{"formula": "orthorhombic RuRhNiCo", "sg": "#35", "xc": "DFT-HSE06", "remark": "doubtful: the cell isn't fully relaxed", "theoretical electronic band gap [eV]": 0.00}
{"formula": "monoclinic NiCu5", "sg": "#10", "xc": "DFT (LDA)", "theoretical electronic band gap [eV]": 0.00}
{"formula": "trigonal Co2In3", "sg": "#164", "xc": "DFT-r2SCAN", "theoretical electronic band gap [eV]": 0.00}
{"formula": "monoclinic HfGa2F8", "sg": "#12", "xc": "HSE12s", "theoretical electronic band gap [eV]": 5.70}
{"formula": "tetragonal ScHfRuIn", "sg": "#99", "xc": "BEEF-vdW", "theoretical electronic band gap [eV]": 0.00}
{"formula": "Au2InAsSe4", "sg": "I-4", "case": "on the lattice of Au2GaAsSe4", "xc": "DFT-HSE06", "theoretical electronic band gap [eV]": 0.86}
{"formula": "trigonal TaNbSi3C5", "sg": "#156", "case": "uniaxial strain ∥ [1-100]: +1%", "xc": "BEEF-vdW", "theoretical electronic band gap [eV]": 0.00}
{"formula": "tetragonal Ni4SnSb", "sg": "#99", "case": "sheared by +3% between the [001] and [110] axes", "xc": "DFT-HSE06", "theoretical electronic band gap [eV]": 0.00}
{"formula": "orthorhombic ordered W0.5Mo0.5S2", "sg": "#59", "measured": "W0.5Mo0.5S2 (alloy, P63/mmc): band gap = 1.4 eV (photoluminescence at ambient conditions)", "xc": "GFN1-xTB (tight binding)", "remark": "doubtful: it relaxed to a cell whose proportions differ from the given one's by over 8%", "theoretical electronic band gap [eV]": 1.46}
{"formula": "CoPdS2", "sg": "P-6m2", "xc": "PBEsol+DMFT", "theoretical electronic band gap [eV]": 0.00}
{"formula": "rhombohedral ordered CdS0.5Te0.5", "sg": "#160", "case": "R3m ordered phase, 38% dissimilar pairs", "xc": "DFT-HSE06", "theoretical electronic band gap [eV]": 0.90}
{"formula": "hexagonal Cr2CN", "sg": "#187", "xc": "OFR2", "theoretical electronic band gap [eV]": 0.00}